First-principles data

compound; space group; method; result; lab value
CaW2Al4; I4/mmm; DFT-r2SCAN; ΔHf -0.20 eV atom⁻¹; -
thorium monoselenide; P4/nmm, #129; r²SCAN+rVV10; ΔHf -1.75 eV atom⁻¹; -
NaMg4As3O12; I-42d, #122; DFT-r2SCAN; ΔHf -2.22 eV atom⁻¹; -
Li3ScB2O6; P21/c, #14; DFT-r2SCAN; mean atomic volume 9.7 Å3/atom; volume 9.69 Å³/atom (293 K, diffraction)